## RuTl2Cl2Br4 [C2/m], -1.5% biaxial strain in the (010) plane
SOGGA results
volume per atom: 26 Å³/atom

## WZrCSi [R3m]
DFT-r2SCAN results
volume per atom: 15 Å³/atom

## Ru2YGeSi [I4mm]
DFT-r2SCAN results
volume per atom: 17 Å³/atom

## W4Ni3 intermetallic [P6/mmm]
BEEF-vdW results
volume per atom: 14 Å³/atom

## V2Si (vanadium silicide) [I4/mcm]
DFT-PBEsol results
volume per atom: 13 Å³/atom

## Ce2Ag2O2TeS [Imma]
SOGGA results
volume per atom: 18 Å³/atom

## Pb3SeTe2 [P-3m1]
DFT-PBEsol results
volume per atom: 32 Å³/atom

## Ga2In2PSb3 [P3m1], at 6 GPa
rVV10 results
volume per atom: 28 Å³/atom

## HfTiCr4 [Pmma], -4.5% uniaxial strain along [100]
DFT-PBEsol results
volume per atom: 13 Å³/atom

## SrMg4O5 (strontium magnesium oxide) [C2/m]
DFT-r2SCAN results
volume per atom: 11 Å³/atom

## Au2Pb [Fd-3m]
EAM (force field) results
volume per atom: 21 Å³/atom
measured: volume 20.75 Å³/atom (diffraction)

## AtBr2F [Cmc2_1]
r²SCAN+D3(BJ) results
volume per atom: 29 Å³/atom